We ran PBEsol on ordered Hf$_{0.25}$Ti$_{0.75}$Si$_{0.5}$Ge$_{0.5}$ (space group Pm) and found that its volume is 15.9 Å^3/atom. We ran r2SCAN on LiScO2 (space group P41212) and found that its electron effective mass m* is 0.62 mₑ. In experiments on FeNi (alloy, Fm-3m), the ordered moment is 2.6 μB (for Fe, neutron diffuse scattering). When FeNi (space group Pm-3m) is calculated with PBE, the electronic density of states near the Fermi level (within about 0.2 eV) is 1.586 states/eV per atom, the spin polarization around the Fermi energy is -80.83 %, the maximum local spin moment is 2.784 Bohr magnetons and the E − E(CuPt-type) is 75.97 meV per atom. When ordered W$_{0.25}$Mo$_{0.75}$S$_2$ (space group P-6m2) is calculated with r2SCAN+rVV10 (remark: doubtful), the electron effective mass m* is 0.65 mₑ. When Zr$_3$Mo$_2$N$_5$ (space group R-3m) (biaxially strained by -1.5% in the (0001) plane, cell otherwise fixed) is calculated with PBEsol, the calculated E$_g$ is 0.00 eV. When RuCu$_9$Al$_2$ (space group P-3m1) is calculated with r2SCAN, the volume is 12.1 Å^3/atom. When Rb$_4$PtPdC$_4$ (space group P-3m1) (biaxially strained by +3% in the (0001) plane, cell otherwise fixed) is calculated with PBE0@PBE, the calculated direct gap E$_g$,dir is 2.917 eV. We ran HSE06@PBE on AlGe$_2$TaO$_6$ (space group Fm-3m) (pressure: 5 GPa) and found that its calculated direct gap E$_g$,dir is 3.173 eV. When MoGeSi (space group I4mm) (+2.4% isotropic strain within the (110) plane) is calculated with r2SCAN+rVV10, the electronic density of states near the Fermi level (within about 0.2 eV) is 0.111 states/eV per atom. We ran AM05 on In4PAs3 (space group Cmm2) (remark: doubtful: it includes the strain energy of another functional's geometry) and found that its formation energy is -0.20 eV/atom. When chalcopyrite CuAlS$_2$ (ε_[100] = +4.5%, uniaxial) is calculated with MACE-MPA-0 (machine-learned potential), the E$_{strained}$ − E$_{unstrained}$ is 6.227 meV per atom and the uniaxial stress (tension positive) is 2.456 GPa. We ran r2SCAN on ZrTa5C6 (space group P-3m1) (+2% uniaxial strain along [11-20]) and found that its a-axis length is 3.187 Å, its lattice constant c is 15.52 Å, its density ρ is 12.84 g/cm3, its mean distance to the closest neighbouring atom is 2.232 Å, its smallest first-neighbour distance of carbon is 2.216 Å and its maximum first-shell C–neighbour separation r$_{max}$ is 2.334 Å.